Simulation summary

Mg₄HfSnO₈ (F4̄3m), Sb_Sn, 1 in 4; r2SCAN meta-GGA; lattice parameter a: 8.601 angstrom; ⟨dNN⟩ (dopant site, 4-fold coordination): 2.006 angstrom; relative change in volume per atom: 0.434 %
Hf₅MoSi₄ (P4/m); r2SCAN meta-GGA; lattice parameter a: 6.831 angstrom; unit-cell edge length c: 3.693 angstrom
Hf₂ZrTaFe₈ (P3m1), Y_Hf (next to 12 Fe, 3 Hf and 1 Ta), 16.7% Y; r2SCAN meta-GGA; lattice parameter a: 4.982 angstrom; unit-cell edge length c: 8.120 angstrom; ⟨dNN⟩ (dopant site, 16-fold coordination): 2.987 angstrom; relative change in volume per atom: 1.073 %
FeAs2O (Pmc21); r2SCAN+rVV10; lattice parameter a: 3.501 angstrom; length of lattice vector b: 7.418 angstrom; unit-cell edge length c: 5.890 angstrom
Sc₄CNSe₂ (P2/m), Ti_Sc (next to 2 C and 1 N), 1 in 16; r2SCAN meta-GGA; lattice parameter a: 5.980 angstrom; length of lattice vector b: 3.450 angstrom; unit-cell edge length c: 6.390 angstrom; ⟨dNN⟩ (dopant site, 3-fold coordination): 2.204 angstrom; relative change in volume per atom: -1.036 %
delta-strontium metasilicate; r2SCAN meta-GGA; lattice parameter a: 6.954 angstrom; length of lattice vector b: 6.966 angstrom; unit-cell edge length c: 9.711 angstrom [experiment: a = 6.874, b = 6.894, c = 9.717 Å (on the paper's own axes)]
L12 TaRh₃, Mo_Rh, 1 in 24; r2SCAN meta-GGA; lattice parameter a: 3.872 angstrom; ⟨dNN⟩ (dopant site, 12-fold coordination): 2.746 angstrom; relative change in volume per atom: 0.605 %
CuTeSeCl (P2₁/c); HSE06+D3; lattice parameter a: 7.965 angstrom; length of lattice vector b: 4.883 angstrom; unit-cell edge length c: 11.86 angstrom; theoretical density: 4.941 g/cm3; avg. NN distance rNN: 2.399 angstrom; β angle of the conventional unit cell: 117.1 degrees [experiment: a = 7.98, b = 4.764 Å (powder X-ray diffraction, on the paper's own axes)]
Pt₃Ag₅ (R3̄m), Au_Ag (site 1 of 3), 1 in 20; r2SCAN meta-GGA; lattice parameter a: 5.647 angstrom; unit-cell edge length c: 14.16 angstrom; ⟨dNN⟩ (dopant site, 12-fold coordination): 2.849 angstrom; relative change in volume per atom: 0.066 %
RhZn₈ (I4/mmm); r2SCAN meta-GGA; lattice parameter a: 8.183 angstrom; unit-cell edge length c: 3.705 angstrom; theoretical density: 8.380 g/cm3; avg. NN distance rNN: 2.666 angstrom; closest atom–atom distance: 2.663 angstrom
tetragonal perovskite lead titanate, Te_Ti, 1 in 8; HSE06 hybrid DFT; lattice parameter a: 3.861 angstrom; unit-cell edge length c: 4.706 angstrom; ⟨dNN⟩ (dopant site, 5-fold coordination): 2.063 angstrom; relative change in volume per atom: 3.362 %
RaSr₃S₄ (Cmmm), In_Sr (site 1 of 2), 1 in 12; r2SCAN meta-GGA; lattice parameter a: 8.745 angstrom; length of lattice vector b: 12.36 angstrom; unit-cell edge length c: 4.363 angstrom; ⟨dNN⟩ (dopant site, 6-fold coordination): 2.949 angstrom; relative change in volume per atom: -1.010 %
Ba₄Ta₂O₉ (P6₃/m), Ge_Ta, 1 in 4; r2SCAN meta-GGA; lattice parameter a: 6.041 angstrom; unit-cell edge length c: 16.53 angstrom; ⟨dNN⟩ (dopant site, 3-fold coordination): 1.830 angstrom; relative change in volume per atom: -1.787 %
HfTiGe (Fmmm); r2SCAN meta-GGA; lattice parameter a: 5.340 angstrom; length of lattice vector b: 5.343 angstrom; unit-cell edge length c: 14.79 angstrom; theoretical density: 9.409 g/cm3; avg. NN distance rNN: 2.715 angstrom; mean separation ⟨d⟩ between hafnium and its 5 closest neighbors: 2.768 angstrom
CuCo2Te4 (I41/amd), Br substituting for Te, 1 in 16; r2SCAN meta-GGA; lattice parameter a: 7.572 angstrom; unit-cell edge length c: 10.69 angstrom; ⟨dNN⟩ (dopant site, 4-fold coordination): 2.569 angstrom; relative change in volume per atom: -0.019 %
K₂H₂AlOF₅ (Cmcm), Ge_Al, 1 in 4; HSE06 hybrid DFT; lattice parameter a: 9.724 angstrom; length of lattice vector b: 8.060 angstrom; unit-cell edge length c: 7.675 angstrom; ⟨dNN⟩ (dopant site, 6-fold coordination): 1.990 angstrom; relative change in volume per atom: 3.324 %